Experimentally, RbF (Fm-3m) has a band gap of 10.4 eV. With HSE06@PBE, we obtain for rock-salt RbF [Fm-3m] a calculated largest spacing between adjacent energy levels near the Fermi level of 7.766 eV and a calculated gap between the highest occupied and lowest unoccupied levels of 7.766 eV.
Calculations on Na4PdAu3Pb4 [C222] with PBEsol yield a formation enthalpy of -0.23 eV atom⁻¹.
Calculations on the point defect O_i^{0} in PbCdSSe [R3m, No. 160] (pure-element reservoirs, 28-atom supercell) with PBEsol yield a formation energy of -0.77 eV.
Calculations on Al3GaAs4 [Pm-3m] with r2SCAN (remark: doubtful) yield a ΔH_mix relative to AlAs (Fm-3m) and GaAs (Fm-3m) of 3.705 meV per atom.
With PET-OMAD-S (machine-learned potential), we obtain for the MoAl12 (0 0 1) surface [Im-3, No. 204] (11.4 Å thick layer) a surface formation energy of 1.27 J/m2.
With r2SCAN, we obtain for the point defect P_N (next to 3 Mo and 3 Nb) in NbMo3C2N2 [P3m1, No. 156] ((0001)-oriented, in-plane biaxial strain of +1.2%, 1 of 8 sites doped) an energy of substitution of 1.72 eV.
Calculations on HfZrS4 [P2/m] with optB88-vdW yield a volume of 22.6 Å3/atom.
With PBEsol, we obtain for Ba2PrSbO6 [Fm-3m, No. 225] a volume of 15.6 Å3/atom.
Calculations on the rutile WO2 (0 0 1) surface [P42/mnm, No. 136] (5.4 Å thick layer) with PBE yield a mean nearest-neighbor separation of 1.918 Å, a geometric slab thickness excluding atomic radii of 3.931 Å and a minimum nearest-neighbour distance of 1.898 Å.
With optB86b-vdW, we obtain for a two-dimensional crystal of brucite MgH2O2 (thickness 1 layer) an IP of 4.64 eV.
With PBE, we obtain for a (10-10) film of PdTe2 (about 11 Å thick, with Cl for the outermost Te) an electronic density of states near the Fermi level (within about 0.2 eV) of 0.329 states/eV per atom.
Calculations on a film with its surfaces parallel to the (10-10) planes of Mg2ZnO3 (t_film ≈ 10 Å, surface ∥ parent {211}_cubic) with PBEsol yield a lattice parameter along the a axis of 2.999 Å, a unit cell dimension b of 7.310 Å, a mean nearest-neighbor separation of 1.989 Å and a vertical distance between the top and bottom atoms of 9.450 Å.
Calculations on HfN [P63/mmc, No. 194] with MS2 (remark: doubtful) yield a Fermi-surface average of vF of 6.662 10⁵ m/s.
Calculations on a two-dimensional crystal of MoReS4 [Pmma, No. 51] (layer count 2) with PBE+D3(BJ) yield an electronic density of states near the Fermi level (within about 0.2 eV) of 0.471 states/eV per atom.
With r2SCAN, we obtain for In2Ga3Sc3N8 [Pm, No. 6] a lattice parameter along the a axis of 5.984 Å, a unit cell dimension b of 3.408 Å, a cell parameter along the c axis of 10.62 Å, a theoretical density of 5.255 g/cm3, a mean nearest-neighbor separation of 2.016 Å and an interaxial angle β in the conventional cell of 90.35 deg.
Calculations on the point defect Hf_Ti in rock-salt TiC [Fm-3m, No. 225] (sublattice concentration 1/16) with PBE (remark: doubtful: it includes the strain energy of another functional's geometry) yield an energy of substitution of 0.15 eV.
Calculations on the point defect C_N in Ti2AlN MAX phase (sublattice concentration 1/8) with PBEsol yield an energy of substitution of 2.06 eV.
Calculations on BiSb3Te6 [Cm, No. 8] with PBE+D3(BJ) yield a formation enthalpy of -0.10 eV atom⁻¹.
When bulk PdPb2 (I4/mcm) is measured, the band gap is 0 eV (a metal, no gap). With LDA, we obtain for the PdPb2 (1 0 1) surface [I4/mcm, No. 140] (4.4 Å thick layer) a calculated band gap of 0.00 eV.
Calculations on the (11-20) surface of NbWCN [P3m1] (5.8 Å film) with r2SCAN yield an electronic density of states near the Fermi level (within about 0.2 eV) of 0.593 states/eV per atom.
Calculations on the Ge (1 1 1) surface (film thickness: 13.3 Å, termination: H) with r2SCAN yield an IP of 4.58 eV.
Calculations on the Ge2TeSe (11-20) surface [R3m, No. 160] (4.0 Å thick layer) with PBEsol yield a mean nearest-neighbor separation of 2.640 Å, a geometric slab thickness excluding atomic radii of 2.361 Å and a minimum nearest-neighbour distance of 2.560 Å.
Calculations on the (010) surface of CoNiGeSi [Pmc21] (5.8 Å film) with r2SCAN yield a workfunction of 4.30 eV.
Calculations on the point defect V_Ge^{0} (site 2 of 2) in Ge3Si3N8 [C2, No. 5] (28-atom simulation cell) with HSE06 yield a calculated largest spacing between adjacent energy levels near the Fermi level of 2.101 eV, a calculated gap between the highest occupied and lowest unoccupied levels of 1.268 eV, a net spin magnetisation per cell of 4 μ_B and a highest spin magnetic moment among all atomic sites of 0.548 μ_B.
With CHGNet 0.3.0 (machine-learned potential), we obtain for the (110) surface of full-Heusler Co2ZrGa [Fm-3m] (6.3 Å film) a surface formation energy of 1.19 J/m2.
Experiment gives bulk YNbO4 (monoclinic fergusonite, C2/c) a band gap of 4.55 eV (powder, UV-vis diffuse reflectance). Calculations on the YNbO4 (1 0 0) surface [P21, No. 4] (5.1 Å thick layer) with HSE03 yield a calculated minimum direct band gap of 4.051 eV.
Calculations on the point defect In_Ge (4-fold site) in BaZrAl4Ge4 [P2/m, No. 10] (25% In doping) with PBE (remark: doubtful) yield a cell parameter along the c axis of 7.449 Å.
Calculations on the Heusler FeCo2Ge (1 1 0) surface (4.1 Å thick layer) with PBE yield a magnetic moment of 1.33 μ_B/atom.
With PET-OMat-S+D3(BJ) (machine-learned potential), we obtain for a two-dimensional crystal of InGaSe2 [C2/m, No. 12] (layer count 3) a cleavage energy of 0.43 J/m2.
Calculations on the point defect V_Y^{0} in YPtBi [F-43m, No. 216] (pure-element reservoirs, 24-atom supercell) with PET-OMat-S+D3(BJ) (machine-learned potential) yield a formation energy of 4.41 eV.
In experiments on BN (hexagonal (layered), P63/mmc), the smallest direct gap is 6.42 eV (film, 300 K, photocurrent excitation spectroscopy). With GLLB-SC, we obtain for BN [Fmm2, No. 42] a calculated minimum direct band gap of 7.234 eV.
Calculations on the Pb5Se3Te2 (1 0 0) surface [C2/m, No. 12] (12.7 Å thick layer) with PBE0@PBE yield an IP of 5.38 eV.